Computed values

InY₂H₂ [I4/mmm] | GGA-PBEsol | resistivity at 300 K 22 μΩ cm
SrGeP₂O₈ [P3̄], temperature: 300 | Boltzmann equation in PET-MAD (on a structure that the potential relaxed and DFT didn't) | mean lattice thermal conductivity at 300 K by the Boltzmann equation in a learned potential 2.80 W/(m K) | lattice thermal conductivity in its best direction at 300 K by the Boltzmann equation in a learned potential 3.30 W/(m K) | lattice thermal conductivity in its worst direction at 300 K by the Boltzmann equation in a learned potential 1.70 W/(m K) | ratio of the best direction's lattice thermal conductivity to the worst's at 300 K by the Boltzmann equation in a learned potential 1.86 | mean lattice thermal conductivity with one isotope of each element at 300 K by the Boltzmann equation in a learned potential 2.80 W/(m K) | mean width of the phonons, as a share of their frequency, at 300 K by the Boltzmann equation in a learned potential 3.4 %
monoclinic NbTe2 [C2/m] | r²SCAN | spin polarisation of the current, negative for the minority spin 0.0 % | lowest plasma frequency of any direction 1.20 eV | highest plasma frequency of any direction 3.13 eV | resistivity times mean free path 41.2 10⁻¹⁶ Ω m² | resistivity times mean free path, along the best axis 20.9 10⁻¹⁶ Ω m² | resistivity times mean free path, along the worst axis 103.4 10⁻¹⁶ Ω m²
PtRh [P4/mmm] | r²SCAN | volume 14 Å³ per atom
SnGd₂O₂Cl₄ [P3̄m1] | r2SCAN+rVV10 | energy of formation -2.6 eV per atom
Ca(SCN)2 [P-4m2] | HSE | theoretical least direct gap 4.48 eV
Cs2NaCeCl6 [Fm-3m] | the Hubbard-I limit (on PBEsol, with multiplets scaled to measurement) | f ion's valence in the Hubbard-I limit 3 | energy to bring an electron from the filled bands into the f shell, in the Hubbard-I limit 6.3 eV
Be₃Rh₆CaB [P6̄m2] | GGA-PBE | energy of formation -0.4 eV per atom
Sn₂Mo₃Ti₃B [P6̄2m] | a learned potential, which relaxed it where DFT didn't | volume, as a learned potential alone relaxes it 16.00 Å³ per atom | formation energy, as a learned potential alone relaxes it -0.361 eV per atom | energy above rivals, as a learned potential alone relaxes it 38 meV per atom
PbHfO₃ (lead hafnate) [Amm2] | r2SCAN with spin-orbit coupling | spin splitting at the valence edge in r2SCAN 14 meV | Rashba coefficient of the valence edge in r2SCAN 0.42 eV Å | share of the valence edge's spins on one axis in r2SCAN 91 % | spin splitting at the conduction edge in r2SCAN 15 meV | Rashba coefficient of the conduction edge in r2SCAN 0.38 eV Å
Ba(ClO₂)₂ (barium chlorite) [C2/m] | HSE | theoretical least direct gap 4.57 eV
BeWO4 [F-43m] | r²SCAN | electronic permittivity 2.35 | lowest optical vibration at Γ 23 cm⁻¹ | highest vibration at Γ, with the longitudinal shift 1096 cm⁻¹
GeF₂ (germanium difluoride) [P2₁2₁2₁] | r2SCAN+D4 | energy of formation -2.2 eV per atom [measured: formation enthalpy = -157.35 kcal/mol (298 K)]
RhSm [Pm3̄m] | r²SCAN | mean screening shift of Rh 3d5/2 0.22 eV
SnInO₂ [I4/mmm] | r²SCAN | theoretical least direct gap 1.77 eV
Hf₃AsSe₃ [P6₃/m] | GGA-PBEsol | spin polarisation of the current, negative for the minority spin 0.0 % | ratio of the highest to the lowest plasma frequency 1.48
AuRaSi [P6̄m2] | r²SCAN | volume 29 Å³ per atom
Au₃Ac [Fm3̄m] | r²SCAN | energy of formation -0.7 eV per atom
Al₂CaP₂ [R3̄m] | an independent-particle absorption spectrum (r2SCAN, shifted to HSE06's gap) | electronic permittivity by independent particles 8.75 | long-wave birefringence by independent particles 0.113 | long-wave refractive index by independent particles 2.96 | spread of the onset of absorption between polarisations 0.04 eV | theoretical height of the onset of absorption above the band gap 1.57 eV
Mn₂CrP₁₂ [C2/c] | r²SCAN | theoretical band gap 0.2 eV
InZr₃C [Pm3̄m] | r²SCAN | mean absorption of a small sphere in water from 700 to 1350 nm 4.8 μm² per μm³ | mean absorption of a small sphere in water from 400 to 700 nm 7.8 μm² per μm³
AgGe₂P₃ [Cc] | r2SCAN+rVV10 | net moment 0.0 μB per atom
CrFeO₃ [R3̄] | r2SCAN+U | theoretical band gap 1.7 eV [measured: CrFeO3 (alloy, R-3c): band gap = 1.67 eV (diffuse reflectance at room temperature)]
IrLi₂Si [F4̄3m] | phonons alone in r2SCAN, at 300 K | mean free path of electrons at 300 K in r2SCAN 9.9 nm
Pd4Be3 [P4/mmm] | r²SCAN | density 8.86 g/cm³ | energy above competing phases 42 meV/atom | cohesive energy 4.49 eV/atom | states at Fermi level 0.19 per eV per atom
Cs2PtCl4F [P4/mmm] | HSE | theoretical least direct gap 1.78 eV
Ge₃B₄O₁₂ [I4̄3d] | r²SCAN | volume 15 Å³ per atom
Bi₂PbS₄ [R3̄m] | HSE | theoretical band gap 1.5 eV
Ru₂LiSb [Fm3̄m] | r²SCAN | energy of formation -0.1 eV per atom
Ru₂CaSi₂ [I4/mmm] | GGA-PBEsol | resistivity at 300 K 19 μΩ cm
CsAgO [I4/mmm] | HSE | theoretical least direct gap 2.76 eV
Nb₃K₂Br₉ [C2/m] | r2SCAN+rVV10 | energy of formation -1.3 eV per atom